Simulation summary

Formula  Symmetry  Case  experimental value  Functional  Remark  Result
CrCsKO$_3$  Cmce  -  -  PBE+U  -  formation energy -1.95 eV/atom
Hg$_2$SSe  P3m1  [0001] axis strained uniaxially by -1%  -  r²SCAN  -  volume 27.8 Å³/atom
AlO$_4$P  I$\bar{4}$  (001)-plane biaxial strain: +2%  unstrained AlO4P (P3221): electronic permittivity = 2.35 (along c, optical value quoted from Weber's handbook); unstrained AlO4P (berlinite, hexagonal, P3121): refractive index = 1.529 (at 589 nm)  LDA  -  mean electronic relative permittivity 2.132; long-wavelength refractive index (mean over directions) 1.460; birefringence (extraordinary less ordinary index) -0.001
Ba$_3$Nb$_2$O$_9$Sn  P$\bar{3}$m1  -  -  PBEsol  -  lattice constant a 5.871 Å; lattice constant c 7.635 Å; density 6.270 g/cm³; mean distance to the nearest neighbour 2.162 Å
As$_2$GaLiO$_7$  C2  -  a = 6.638, b = 8.181, c = 4.696 Å (single crystal, 293 K, single-crystal X-ray diffraction, on the paper's own axes); As2GaLiO7 (monoclinic): density = 4.543 g/cm³ (X-ray density from lattice parameters)  PBE  -  density 4.307 g/cm³; mean distance to the nearest neighbour 1.763 Å; lattice constant a 6.752 Å; lattice constant b 8.345 Å; lattice constant c 4.780 Å; β of the conventional cell 104.2 °
MnS  Cmc2$_1$  [100] axis strained uniaxially by +1.5%  -  LDA  doubtful  mean electron effective mass 5.06 m_e
SSeSn  -  2D slab  -  r²SCAN  doubtful  electron affinity 5.06 eV
pyrite-type IrO$_2$  -  -  -  PBEsol  -  bulk modulus 328 GPa
alpha-OSn  -  (001)-plane biaxial strain: -1.2%  -  PBEsol+D3(BJ)  -  density of states within about 0.2 eV of the Fermi level 0.064 states/eV per atom
high quartz (O$_2$Si)  -  (11$\bar{2}$0)-plane biaxial strain: +2%  unstrained O2Si (P6222): volume = 13.23 Å³/atom (diffraction)  r2SCAN+D4  -  volume 13.9 Å³/atom
Fe$_3$Mn$_2$Ni$_7$  Fmmm  -  -  PBEsol  -  net magnetic moment 1.46 μB/atom
TiVO4  Pmn21  -  -  PBEsol  -  density of states within about 0.4 eV of the Fermi level 0.310 states/eV per atom; spin polarisation near the Fermi level 90.15 %; largest spin moment on one atom 0.768 μB
Li$_2$NbO$_6$Ta  R$\bar{3}$  -  -  vdW-DF  -  mean electron effective mass 0.64 m_e
CuPt-ordered AsIn$_2$P  R3m  -  -  LDA  -  volume 26.5 Å³/atom
cubic AlLaO$_3$  Pm$\bar{3}$m  [111] axis strained uniaxially by -3%  -  PBEsol  without LO-TO splitting  highest zone-center phonon frequency 711 cm-1
cubic BaFeO3  Pm-3m  spins ferromagnetic  BaFeO3 (cubic perovskite, Pm-3m): saturation moment per atom = 0.7 μB (powder, in a saturating field, magnetisation)  PBEsol  -  net magnetic moment 0.71 μB/atom